r²SCAN predicts that Zr2TiSiO8 [Cmmm, No. 65] (remark: without LO-TO splitting) has a highest-frequency Γ mode without LO–TO splitting of 826 cm^-1. PBE0@PBE gives the rubidium gold selenide RbAuSe [Cmcm, No. 63] a calculated direct gap Eg,dir of 3.513 eV. SevenNet-l3i5 (machine-learned potential) predicts that Ga4PAsSb2 [Pm, No. 6] (+1.2% uniaxial strain along [100]) has an E(ε) − E(0) of 0.590 meV per atom and a uniaxial tensile stress (negative in compression) of 0.625 GPa. MACE-MPA-0 (machine-learned potential) gives the sodium indium phosphide Na3In3P2 [Pmmm, No. 47] a lowest zone-centre optic mode frequency (negative when imaginary) of -93.79 cm^-1. GGA-PBE gives rhombohedral Sb [R-3m] an atomic volume of 32 Å³ per atom. Experiment gives it a volume of 30.14 Å³/atom (diffraction). PET-OMat-S (machine-learned potential) gives Ge3Si3Sb8 [Pm] a lowest zone-centre optic mode frequency (negative when imaginary) of -39.17 cm^-1. GGA-PBE gives Cu3SbSe4 [I-42m, No. 121] (+3% shear strain between [110] and [001]) a near-Fermi-level density of states (DOS, window half-width ≈ 0.2 eV) of 0.376 states/eV per atom, an E(ε) − E(0) of 1.881 meV per atom and a shear component of the stress tensor of 0.837 GPa. r²SCAN predicts that CoTi [Pm-3m] (on the lattice of CoAl) (remark: doubtful) has a net magnetic moment μ of 0.4 μ_B/atom.